{"compound": "Na₂PtH₄", "space_group": "I4/mmm", "method": "DFT-PBE", "average volume per atom [Å^3/atom]": 13, "experiment": "volume = 13.49 Å³/atom (diffraction)"}
{"compound": "Ag5AuInSn", "space_group": "I212121", "method": "PET-MAD-S 1.6 (machine-learned potential)", "average volume per atom [Å^3/atom]": 19}
{"compound": "Ga₆P₅N", "space_group": "Cm", "method": "DFT-PBEsol", "average volume per atom [Å^3/atom]": 18}
{"compound": "HfNb₂VO₈", "space_group": "P2/m", "method": "DFT-PBEsol", "average volume per atom [Å^3/atom]": 11}